Calculated properties

- monoclinic Al3Ga3ScN7 (space group Cm), uniaxial [010] strain of -1.5%: DFT (r2SCAN) atomic volume 11.3 Å3/atom
- tetragonal ZnLa2Sb4 (space group P-4m2): PET-MAD-S 1.6 (machine-learned potential) atomic volume 28.8 Å3/atom
- Mg3Pd3P4 (space group P-43m): DFT (r2SCAN) atomic volume 18.8 Å3/atom
- Y3RuSn3Ge2 (space group P-62m), -0.75% uniaxial strain along [1-100]: DFT (r2SCAN) atomic volume 22.5 Å3/atom
- tetragonal NiIr8 (space group I4/mmm): GFN1-xTB (tight binding) atomic volume 15.1 Å3/atom
- ZnAl2O4 spinel (space group Fd-3m): rigid-ion Morse (force field) atomic volume 9.3 Å3/atom [experiment: volume 9.44 Å³/atom (diffraction)]
- monoclinic C5H8Te3 (space group C2/c), at p = 4 GPa: HSE06+D3 atomic volume 12.0 Å3/atom
- rhombohedral Zn2Mg2S3Te (space group R3m): DFT (r2SCAN) atomic volume 23.4 Å3/atom